Fe2VSe3 (P21/c) was studied in HSE06 hybrid DFT, where its calculated band gap equals 1.15 eV.

SnZrSe$_{4}$ (P2/m) was studied in HSEsol, where its calculated band gap equals 0.16 eV.

Sn$_{15}$NiTe$_{16}$ (R3m) was studied in HSE06 hybrid DFT, where its calculated band gap equals 0.00 eV.

Sn$_{8}$Be$_{7}$AgAs$_{16}$ (I$\bar{4}$) was studied in r²SCANh, where its calculated band gap equals 0.00 eV.

Sn$_{4}$PdSr$_{23}$O$_{32}$ (Cmmm) was studied in r²SCANh, where its calculated band gap equals 2.45 eV.

ZnMg$_{3}$O$_{4}$ (R$\bar{3}$m) was studied in G0W0 with spin-orbit coupling, where its calculated band gap equals 6.21 eV.

Within G0W0 with spin-orbit coupling, HgGa4As4Se (R3m) is found to have a calculated band gap of 0.88 eV.

Within DD-r²SCANH with spin-orbit coupling, BeZnO$_{2}$ (I$\bar{4}$2d) is found to have a calculated band gap of 6.03 eV.

Cd$_{4}$HgTe$_{5}$ (I$\bar{4}$m2) was studied in DD-RSH-CAM with spin-orbit coupling, where its calculated band gap equals 1.24 eV. Experiment gives Cd4HgTe5 (alloy, F-43m) a band gap of 1.05 eV (300 K, optical transmission).

TmTe (Fm$\bar{3}$m) was studied in r²SCAN+rVV10 (remark: 4f levels left out), where its calculated band gap equals 0.00 eV. Measurements on TmTe (Fm-3m) find a band gap of 0.35 eV.

Within r²SCAN+rVV10, Sr$_{3}$BaSb$_{2}$O (I4mm) is found to have a calculated band gap of 1.09 eV.

Bi$_{2}$SiO$_{5}$ (Cmc2$_{1}$) was studied in HSE06 hybrid DFT, where its calculated band gap equals 4.04 eV.

Within HSE06 hybrid DFT, Na$_{2}$GeOS$_{2}$ (Cmc2$_{1}$) is found to have a calculated band gap of 3.68 eV.

Within HSE06 hybrid DFT, Ga$_{6}$Sr$_{4}$O$_{13}$ (Iba2) is found to have a calculated band gap of 3.35 eV.

Within HSE06 hybrid DFT, W$_{3}$Y$_{2}$O$_{12}$ (C2/c) is found to have a calculated band gap of 5.24 eV.

Within r2SCAN meta-GGA, Ni$_{3}$ScSi$_{2}$ (C2/m) is found to have a calculated band gap of 0.00 eV.

Within HSE06 hybrid DFT, rhombohedral Sr2AsBr (No. 166) is found to have a calculated band gap of 2.08 eV.

ZrSBr (Pmmn) was studied in r²SCAN+rVV10, where its calculated band gap equals 0.00 eV.

Ti$_{3}$MnNd$_{3}$NaO$_{12}$ (P1) was studied in r²SCAN+U (remark: 4f levels left out), where its calculated band gap equals 1.10 eV.

Within HSE06 hybrid DFT, RhBi$_{7}$Si$_{8}$O$_{28}$ (P1) is found to have a calculated band gap of 3.47 eV.

Within r²SCAN+rVV10, MgCa$_{3}$Te$_{4}$ (Cmmm) is found to have a calculated band gap of 2.00 eV.

Within DD-RSH-CAM with spin-orbit coupling, lapieite (NiCuSbS$_{3}$) is found to have a calculated band gap of 1.73 eV.

Nd2O2S (P-3m1) was studied in HSE06 hybrid DFT (remark: 4f levels left out), where its calculated band gap equals 3.91 eV. Experiment gives it a band gap of 4.28 eV (optical band gap).

α-Ga$_{2}$O$_{3}$ was studied in HSE06 hybrid DFT, where its calculated band gap equals 4.55 eV. In the lab, it shows a band gap of 5.1 eV (α, corundum).